CuTe2 (Pa-3): theory against experiment

Band gap: calculated: r²SCAN 0.00 eV; r²SCAN+D4 0.00 eV; HSE06 0.00 eV; LDA 0.00 eV; rev-vdW-DF2 0.00 eV | lab: 0 eV (a metal, no gap)
Debye temperature: calculated: r²SCAN 202 K | lab: 210 K (calorimetric, low-temperature specific heat)
Lattice constant a: calculated: PBE 6.654 Å | lab: 6.6 Å
Electron-phonon coupling: calculated: PBEsol + spin-orbit coupling 0.49; r²SCAN 0.61; linear response in PBEsol 0.54 | lab: 0.5 (by McMillan's formula, from Tc and the Debye temperature)
Superconducting temperature: calculated: r²SCAN, by McMillan's formula 1.8 K; PBEsol + spin-orbit coupling, by Allen and Dynes formula 0.77 K; PBEsol + spin-orbit coupling 0.66 K; r²SCAN, by Allen and Dynes formula 1.8 K; r²SCAN 1.6 K; anisotropic Eliashberg theory in PBEsol 1.1 K; PBEsol + spin-orbit coupling, by McMillan's formula 0.75 K; isotropic Eliashberg theory in PBEsol 1 K | lab: 1.3 K (roughly, by transport and specific heat, on a single crystal)